Simulation summary

In₅AlSb₆ in #115, at p = 6 GPa by PET-MAD-S 1.6 (machine-learned potential) → volume 30.5 Å³/atom
Ti₃VO₈ in #12, under uniaxial strain of +3% in the [010] direction by PBEsol → volume 10.2 Å³/atom
NaAlTe₂ in #140, under uniaxial strain of +1.5% in the [100] direction by SCAN → volume 29.0 Å³/atom
cubic perovskite lithium tantalate by LDA → volume 11.8 Å³/atom; vs experimental value: LiTaO3 (R3c): volume 10.56 Å³/atom (diffraction)